Sm2Zr2O7 (Fd-3m): theory against experiment

Shear modulus: calculated: DFT (r2SCAN) 96 GPa | experiment: 91 GPa (ultrasonic pulse-echo); 90 GPa (powder)
Young's modulus: calculated: DFT (r2SCAN) 245 GPa | experiment: 231 GPa (powder); 220.1 GPa (polycrystal, 100% dense, pulse-echo)
Poisson's ratio: calculated: DFT (r2SCAN) 0.27 | experiment: 0.278 (ultrasonic pulse-echo); 0.277 (powder)
Debye temperature: calculated: DFT (r2SCAN) 530 K | experiment: 513.3 K (from elastic constants, ultrasonic pulse-echo)
Density: calculated: hybrid DFT (HSE06) 6.64 g/cm³; r2SCANh 6.63 g/cm³; DFT (r2SCAN) 6.6 g/cm³ | experiment: 6490 kg/m³, or 6.49 g/cm³
Bulk modulus: calculated: DFT (r2SCAN) 178 GPa | experiment: 173 GPa (ultrasonic pulse-echo)